U3Ni3Bi4 (I-43d): calculated and measured properties

Band gap: calculated: DFT-r2SCAN 0.18 eV; DFT-PBEsol 0.00 eV | measured: 0.1 eV (Arrhenius fit of resistivity)